Computed values

Task: estimate the HSE result for CuIn5S4Se4 [P-42m, no. 111].
Answer: theoretical VBM–CBM gap 1.2 eV
Experiment gives CuIn5S4Se4 (phase not stated) a band gap of 1.3 eV (film, spray pyrolysis).

Q: What does SevenNet-0 (machine-learned potential) give for Ti7Cr [Cmmm] (remark: without LO-TO splitting)?
A: The top zone-centre optical mode is 173 cm^-1.

Q: What does r²SCAN give for LaLuCu2O2Te2 [P4mm, no. 99]?
A: The formation enthalpy is -2.0 eV/atom.

Q: What does PET-MAD-S 1.6+D3(BJ) (machine-learned potential) give for Cd3Zn3SeTe5 [P3m1, no. 156]?
A: The modulus of rigidity (Hill average) is 17.41 GPa, the E_Hill is 46.27 GPa, the stiffness matrix element C11 is 67.47 GPa, the stiffness matrix element C12 is 32.96 GPa, the stiffness matrix element C13 is 29.07 GPa and the stiffness matrix element C33 is 89.75 GPa.

Task: estimate the LDA result for Rb2MgGeTe4 [I-42m, no. 121] (biaxial ε_∥ = -0.8%, (100) plane).
Answer: atomic volume 32 Å3/atom

Q: What does GGA-PBEsol give for CaC2N2Se2 [C2/c, no. 15]?
A: The frequency of the highest optical mode at Γ in the computed cell is 2021 cm^-1.

Q: What does HSEsol give for YTaAs (yttrium tantalum arsenide) [I4/mmm, no. 139] (biaxial ε_∥ = +0.75%, (001) plane)?
A: The theoretical VBM–CBM gap is 0.0 eV.

Q: What does MS-B86bl give for TaMo2N3 (tantalum molybdenum nitride) [R32, no. 155]?
A: The theoretical VBM–CBM gap is 0.0 eV.

Task: estimate the rev-vdW-DF2 result for Zr3Sc3Ru2Pt4 [I4/mmm] (remark: doubtful: it includes the strain energy of another functional's geometry).
Answer: energy of mixing ΔE_mix (reference states: Sc3RuPt2 and Zr3RuPt2, both in space group P4/mmm) -10.08 meV per atom

Q: What does LDA give for Mn5SSe3Te [R3m, no. 160] (remark: not the ground state)?
A: The theoretical VBM–CBM gap is 0.0 eV.

Q: What does vdW-DF give for VNb2Pt [P42/mmc]?
A: The net magnetic moment μ is 0.1 μB per atom.

Q: What does SevenNet-0 (machine-learned potential) give for Al4AsBi3 [P-43m, no. 215]?
A: The lowest zone-center optical phonon frequency (negative if imaginary) is 52.98 cm^-1.

Q: What does GGA-PBEsol give for Ag2RaSiS4 [I-42m, no. 121]?
A: The formation enthalpy is -0.9 eV/atom.

Task: estimate the GGA-PBEsol result for Ac2SeSBr2 [P-4m2, no. 115] (biaxial ε_∥ = +1.5%, (001) plane).
Answer: low-frequency dielectric constant 14

Q: What does r²SCAN give for ZnTeO4 [P2/c, no. 13]?
A: The lowest zone-center optical phonon frequency (negative if imaginary) is 114.5 cm^-1.

Task: estimate the r²SCAN result for CaFeBiHfO6 [R3, no. 146] (remark: not the ground state).
Answer: m_h* (harmonic average over directions) 1.835 m₀, frequency of the highest optical mode at Γ in the computed cell 651.8 cm^-1, highest spin magnetic moment among all atomic sites 4.004 Bohr magnetons and energy of mixing ΔE_mix (reference states: CaBi2HfO6 and CaFe2HfO6, both in space group R3) 21.67 meV per atom

Task: estimate the GGA-PBEsol result for Li2PtO3 (lithium platinum oxide) [C2/m, no. 12] (+1.5% uniaxial deformation along [100]).
Answer: low-frequency dielectric constant 22

Q: What does HISS give for TaW3 intermetallic [Cmcm, no. 63]?
A: The DOS near E_F (about ±0.2 eV) is 0.250 states/eV per atom.

Q: What does HISS give for BaCa2Zn2 intermetallic [Cmmm, no. 65]?
A: The atomic volume is 35 Å3/atom.

Q: What does r²SCAN give for SrMg2PtGe (strontium magnesium platinum germanide) [I4mm, no. 107]?
A: The electron-phonon resistivity at 300 K is 15 uOhm cm.

Task: estimate the HSE result for Ti6PtPd intermetallic [Pm-3, no. 200].
Answer: atomic volume 16 Å3/atom

Task: estimate the r²SCAN result for alpha-cristobalite GeO2 [P41212] (+2.25% uniaxial strain along [100]).
Answer: low-frequency dielectric constant 5
In experiments on unstrained GeO2 (P42/mnm), the static permittivity is 14.5 (single crystal, in the basal plane, infrared reflectance).

Task: estimate the PET-OMat-S (machine-learned potential) result for TaPdGe [P-6m2] (remark: without LO-TO splitting).
Answer: top zone-centre optical mode 238 cm^-1

Q: What does DD-RSH-CAM give for AgAuICl [Cm, no. 8]?
A: The theoretical smallest direct gap is 4.204 eV.

Task: estimate the LDA result for WMo2S5Te [Cm, no. 8].
Answer: m_h* (harmonic average over directions) 0.842 m₀

Task: estimate the HSE result for TiCrC2 (titanium chromium carbide) [R3m, no. 160] (in the unit cell of TiMoC2) (remark: without LO-TO splitting).
Answer: top zone-centre optical mode 625 cm^-1

Task: estimate the GGA-PBEsol result for YScCSe [P-6m2, no. 187].
Answer: DOS near E_F (about ±0.2 eV) 0.090 states/eV per atom, modulus of rigidity (Hill average) 75.68 GPa, E_Hill 185.7 GPa, stiffness matrix element C11 203.1 GPa, stiffness matrix element C12 67.88 GPa and stiffness matrix element C13 62.03 GPa

Task: estimate the HSE result for Ti6AgSb2 (titanium silver antimonide) [P-62m, no. 189].
Answer: theoretical VBM–CBM gap 0.0 eV

Q: What does r²SCAN give for PbCdSnS3 (lead cadmium tin sulfide) [P3m1, no. 156] (biaxial ε_∥ = -0.75%, (0001) plane)?
A: The elastic strain energy is 0.850 meV per atom and the mean in-plane stress σ_∥ (positive = tensile) is -0.754 GPa.

Q: What does HSEsol give for L12 TiIr3 [Pm-3m, no. 221]?
A: The DOS near E_F (about ±0.2 eV) is 0.477 states/eV per atom and the avg. Fermi velocity v_F is 5.857 10⁵ m/s.

Task: estimate the r2SCAN+rVV10 result for Zn3Sc2O6 [R3m].
Answer: formation enthalpy -2.6 eV/atom

Q: What does GGA-PBEsol give for Zr3SiO8 [I-42m, no. 121]?
A: The low-frequency dielectric constant is 22.